DFT results

Compound & Symmetry & Case & Method & Result & experiment \\
\hline
LaH2F & P6/mmm & - & r2SCAN meta-GGA & c33 233.6 GPa; c44 4.49 GPa & - \\
rock-salt GeSe & - & - & SevenNet-l3i5 (machine-learned potential) & average volume per atom 23.0 Å³ per atom & GeSe (Pnma): volume 22.91 Å³/atom (diffraction) \\
B2 NbRu & Pm-3m & - & r2SCAN meta-GGA & average volume per atom 15.8 Å³ per atom & volume 16.14 Å³/atom (diffraction) \\
Li2AuSn & F-43m & at 1.5 GPa & DFT (PBEsol) & average volume per atom 16.4 Å³ per atom & Li2AuSn (F-43m) at ambient pressure: volume 16.68 Å³/atom (diffraction) \\
TiPO₃ & - & isolated sheet & DFT (PBE) & density of states at the Fermi level 0.321 states/eV per atom; spin polarization near the Fermi level -67.75 %; highest spin magnetic moment among all atomic sites 0.599 μ_B & - \\
cubic double perovskite ScPb₂TaO₆ & - & - & WC & average volume per atom 13.3 Å³ per atom & - \\
niobium molybdenum nitride (NbMoN₂) & No. 156 & - & DFT (PBE) & near-Fermi-level density of states (DOS, window half-width ≈ 0.2 eV) 0.595 states/eV per atom; mean Fermi velocity ⟨v_F⟩ 3.172 10⁵ m/s & - \\
ZrTi2Zn2Sn2 & Fmmm & -3% biaxial strain in the (010) plane & DFT-LDA & energy relative to the unstrained structure 29.77 meV atom⁻¹; average in-plane stress (tensile positive) -9.667 GPa & - \\